Task: estimate the r2SCAN+SOC result for SrHfN2 (space group P4/nmm).
Answer: volume per atom 17 Å^3/atom

Q: What does DFT-LDA give for YSeF (space group P63mc, hexagonal)?
A: The volume per atom is 20 Å^3/atom.
When YSeF (Pnma) is measured, the volume is 21.28 Å³/atom (diffraction).

Task: estimate the HSE06 hybrid DFT result for Au3Zr2Ag (space group P4/mmm, tetragonal).
Answer: volume per atom 19 Å^3/atom

Q: What does DFT (PBEsol) give for Hg2SnTl2Te4 (space group C2/m, monoclinic)?
A: The volume per atom is 31 Å^3/atom.

Task: estimate the MACE-MPA-0 (machine-learned potential) result for Ni4Pt3Co (space group P4/mmm, tetragonal).
Answer: volume per atom 13 Å^3/atom

Task: estimate the DFT (PBEsol) result for Hf2N2Se (space group P63/mmc, hexagonal).
Answer: volume per atom 15 Å^3/atom

Task: estimate the DFT-LDA result for MgSc3Ag2 (space group P4/mmm).
Answer: volume per atom 20 Å^3/atom

Task: estimate the SCAN+rVV10 result for NbTlBa2O6 (space group Fm-3m, cubic).
Answer: volume per atom 15 Å^3/atom

Q: What does SevenNet-l3i5 (machine-learned potential) give for Ge5C (space group Imm2, orthorhombic) (remark: doubtful: it relaxed to a cell whose proportions differ from the given one's by over 8%)?
A: The volume per atom is 19 Å^3/atom.

Task: estimate the PET-MAD-S 1.6 (machine-learned potential) result for wurtzite GaN (space group P63mc) (-1.2% uniaxial strain along [1-100]).
Answer: volume per atom 11 Å^3/atom
As measured, unstrained GaN (P63mc) has a volume of 11.52 Å³/atom (diffraction).

Task: estimate the HISS+SOC result for GaNiPtLa (space group R3m, rhombohedral).
Answer: volume per atom 20 Å^3/atom

Task: estimate the r2SCAN meta-GGA result for Mg2Cd2STe3 (space group Cm) (at 1.5 GPa).
Answer: volume per atom 31 Å^3/atom

Q: What does HSE06 hybrid DFT give for Si3C (space group P-3m1) (+2% uniaxial strain along [11-20])?
A: The volume per atom is 15 Å^3/atom.

Q: What does HSE06 hybrid DFT give for BaSrPt2Ge6 (space group Amm2)?
A: The volume per atom is 21 Å^3/atom.

Q: What does r2SCAN meta-GGA give for CuRu3Y2 (space group R-3m, rhombohedral)?
A: The volume per atom is 17 Å^3/atom.

Q: What does r2SCAN meta-GGA give for InAuPd4 (space group C2/m, monoclinic) (under 3 GPa)?
A: The volume per atom is 16 Å^3/atom.